Calculated properties

At the HSE06 hybrid DFT level, Hf2Se3S (space group P-3m1) shows a calculated energy gap of 1.23 eV. Experiment gives Hf2Se3S (alloy, P-3m1) a band gap of 1.35 eV (300 K, optical absorption edge).
At the r2SCAN+U+rVV10 level, MnV3O2(OH)9·H2O (space group P1) shows a calculated energy gap of 0.51 eV.
According to HSE06 hybrid DFT, CaWN2 (space group P6_3/mmc) has a calculated energy gap of 0.53 eV.
According to HSEsol, K2NaInP2 (space group Ibam) has a calculated energy gap of 1.84 eV.
According to DD-r2SCANH with spin-orbit coupling, LiLaB2O5 (space group C222_1) has a calculated energy gap of 8.60 eV.
At the HSE06 hybrid DFT level, Tl2ZnSiSe4 (space group I-4) shows a calculated energy gap of 2.38 eV.
According to r2SCAN+U, Li5V4O9 (space group Cm) has a calculated energy gap of 0.73 eV.
At the r2SCAN meta-GGA level, Re2IrGa (space group Cmcm) shows a calculated energy gap of 0.00 eV.